DFT results

PbTiO3 (Pm-3m, cubic), constrained to the PbHfO3 lattice by PBE0 => computed band gap 3.55 eV
NaLiV2O6 (C2/c, monoclinic), ε_biax = +2% in the (001) plane by LDA => computed band gap 3.05 eV
Zr3TiO6Se2 (Pm), at 12 GPa by GW (G₀W₀@PBE) => computed band gap 2.40 eV
In4Al2As5Sb (Cm, monoclinic) by r2SCAN => computed band gap 0.59 eV
LuNbO4 (P-4m2) by r2SCAN0 => computed band gap 4.09 eV
BiIr2NbS8 (Pmn21, orthorhombic), ε_biax = -2% in the (001) plane by optB88-vdW => computed band gap 0.00 eV
MgTe (Fm-3m), started as P3221 by r2SCAN+D3(BJ)-ATM => computed band gap 1.00 eV [measured: MgTe (phase not stated): band gap 3.5 eV (approximate value)]
In4C2Sn (R3m, rhombohedral), ε_biax = +4.5% in the (0001) plane by vdW-DF-C09 => computed band gap 0.00 eV
Ni2Ge3 (P-3m1) by WC (remark: doubtful: it relaxed to a cell whose proportions differ from the given one's by over 8%) => computed band gap 0.00 eV
InGaO3 (R-3, rhombohedral), at a pressure of 16 GPa by GLLB-SC => computed band gap 4.40 eV [measured: InGaO3 (β-Ga2O3 type, C2/m) at ambient pressure: band gap 3.3 eV (approximate)]
Mo6PbSe4S4 (P-1, triclinic) by PBEsol => computed band gap 0.00 eV
MnZn4S5 (P3m1, trigonal), ε_biax = -2.4% in the (11-20) plane by PBEsol => computed band gap 0.24 eV
W2MoSi6 (C222, orthorhombic) by HSE03 (remark: doubtful: the step to a band edge, which was taken from another method's bands, may not hold here) => computed band gap 0.16 eV
zinc-blende CdTe by HSE06@PBE => computed band gap 1.35 eV [measured: band gap 1.56 eV (zincblende, 300 K)]
Co3Fe (C2/m, monoclinic), ε_biax = +1.2% in the (001) plane by PBEsol => computed band gap 0.00 eV
ordered Sn0.2Si0.8C (R3m, rhombohedral) by r2SCAN+D3(BJ) => computed band gap 1.09 eV
GaBP2 (R3m), +1.6% biaxial strain in the (0001) plane by HSE06@PBE => computed band gap 1.39 eV
LaNbO4 (Cmmm) by HSE06@PBE => computed band gap 3.91 eV [measured: LaNbO4 (C2/c): optical gap 4.35 eV (from a fit that allows for excitons, at an unstated temperature, by diffuse reflectance, on a powder)]
ScAlP2 (P3m1) by GW (G₀W₀@PBE) => computed band gap 2.57 eV
Ga3PAs2 (P3m1, trigonal), shear strain of +3.38% between the [1-100] and [0001] directions by GW (G₀W₀@PBE) => computed band gap 1.50 eV
BaSrSb4O12 (P2/m, monoclinic), +2.25% [100] uniaxial strain, lateral dimensions fixed by HSE06@PBE => computed band gap 4.42 eV
AlI3O9 (P63, hexagonal) by r2SCAN => computed band gap 4.00 eV
cubic KAlO2 by HSE06@PBE => computed band gap 4.61 eV
Al2SeS (P3m1), +0.8% biaxial strain in the (0001) plane by GW (G₀W₀@PBE) => computed band gap 2.17 eV
TlCaBr3 (Pm-3m, cubic) by GW (G₀W₀@LDA) => computed band gap 5.06 eV
YInN2 (I41/amd) by LDA (VWN) => computed band gap 1.26 eV
MoSn2S2Se4 (P-3m1, trigonal), at a pressure of 1.5 GPa by rSCAN => computed band gap 0.00 eV
Ge2ZrTiO6 (R3m, rhombohedral), +2.4% [0001] uniaxial strain, lateral dimensions fixed by PBE => computed band gap 2.32 eV
Hf2Au (I4/mmm), +1.5% biaxial strain in the (001) plane by PBE => computed band gap 0.00 eV
WSe3 (P-421m, tetragonal), ε_biax = +0.8% in the (001) plane by GFN1-xTB (tight binding) (remark: doubtful: it relaxed to a cell whose proportions differ from the given one's by over 8%) => computed band gap 0.55 eV
GaAlN2 (P3m1), -2.25% uniaxial strain along [11-20] by HSE06@PBE => computed band gap 4.33 eV
SnGeSi2O8 (P3, trigonal) by HSE06@PBE => computed band gap 4.75 eV